Computed values

* Hf₄InN₂Pt [P6̄m2]: PET-OMat-S (machine-learned potential) modulus of rigidity (Hill average) 76.89 GPa, Young's modulus (Voigt–Reuss–Hill average) 198.8 GPa, single-crystal elastic constant C11 248.5 GPa, single-crystal elastic constant C12 106.6 GPa, single-crystal elastic constant C13 116.1 GPa, single-crystal elastic constant C33 262.5 GPa
* Ga5PAs3Sb [R3m]: DFT (r2SCAN) (remark: doubtful: the gap is so narrow that the bands may be crossed or inverted) computed band gap E_g 0.11 eV
* wurtzite cadmium selenide [P6₃mc], -1% biaxial strain in the (11-20) plane: DFT (r2SCAN) length of lattice vector a 4.324 Å, lattice parameter c 7.014 Å, theoretical density 5.539 g cm⁻³, average distance from each atom to its closest neighbor 2.648 Å, smallest first-neighbour distance of selenium 2.648 Å, largest Se–ligand distance in the first coordination shell 2.653 Å; vs experiment: unstrained CdSe (P63mc): a = 6.05 Å; unstrained CdSe (cadmoselite, wurtzite type, P63mc): density = 5.66 g/cm³ (X-ray density)
* Na₂PSe₄Tl [I4̄2m], at 4 GPa: DFT-PBEsol (remark: without LO-TO splitting) ω_max(Γ) 422 1/cm
* Ge2NiF6 [P-3]: hybrid DFT (HSE06) magnetic moment per atom 0.22 μ_B/atom
* GeSiW [Cmmm]: DFT (LDA) formation energy per atom -0.21 eV/atom
* InN₂Ti₄Zn [P6̄m2]: hybrid DFT (HSE06) density of electronic states g(E) within roughly 0.2 eV on either side of the Fermi level 0.322 states/eV per atom
* Ag2CdSiSe2Te2 [C2]: PBEsol+D3 average electron effective mass 0.06 m_0
* ilmenite zinc metastannate, +3.6% uniaxial strain along [0001], other dimensions held: hybrid DFT (HSE06) computed band gap E_g 3.27 eV; vs experiment: unstrained ZnSnO3 (R-3): optical gap = 3.7 eV (at an unstated temperature, by optical absorption)
* Ga₂SSe₂ [Imm2]: PET-OMAD-S (machine-learned potential) formation energy per atom -0.60 eV/atom
* Cs2Al2P2S [C2/m], -2% biaxial strain in the (001) plane: DFT (r2SCAN) min. optical phonon freq. at Γ (imag. as negative) 51.16 1/cm
* beta-gallium selenide [P6₃/mmc], +2% biaxial strain in the (10-10) plane: rVV10 min. optical phonon freq. at Γ (imag. as negative) 12.88 1/cm
* B2 CoFe [Pm-3m], +2.4% biaxial strain in the (110) plane: DFT-PBEsol min. optical phonon freq. at Γ (imag. as negative) 224.7 1/cm
* TaV2 [Cmcm]: DFT (r2SCAN) min. optical phonon freq. at Γ (imag. as negative) 99.03 1/cm
* Cu₃Te₂ [P3̄m1]: hybrid DFT (HSE06) computed band gap E_g 0.00 eV
* AgPtSi₂Sr [I4̄m2]: DFT (r2SCAN) computed band gap E_g 0.00 eV
* AlCuF₆ [R3̄]: PBEsol+D3(BJ) (remark: doubtful: it includes the strain energy of another functional's geometry) formation energy per atom -2.33 eV/atom
* Ti6CSb [R-3]: DFT-PBEsol min. optical phonon freq. at Γ (imag. as negative) 88.26 1/cm
* AlAsGa₃Sb₃ [P3m1]: DFT-PBEsol density of electronic states g(E) within roughly 0.2 eV on either side of the Fermi level 0.039 states/eV per atom
* V2Cu [P21/m]: DFT (r2SCAN) density of electronic states g(E) within roughly 0.2 eV on either side of the Fermi level 1.008 states/eV per atom
* BeZn3Se3Te [R3m]: DFT-PBEsol formation energy per atom -0.56 eV/atom
* Mg4TeSe3 [Pm-3m], +1% biaxial strain in the (111) plane: HISS computed band gap E_g 2.31 eV
* CdCsF₆Sc [P312]: DFT (LDA) average electron effective mass 0.64 m_0
* Au₂Ir [I4/mmm]: DFT (LDA) density of electronic states g(E) within roughly 0.2 eV on either side of the Fermi level 1.151 states/eV per atom, average v_F 3.186 10⁵ m/s, max. atomic spin moment m_s 0.000 Bohr magnetons